Benchmark for C6H4N4O2Zn (P212121)

Volume. Experiment gives 11.70 Å³/atom (293 K, diffraction). Calculations give 10.87 Å³/atom with r2SCAN+rVV10.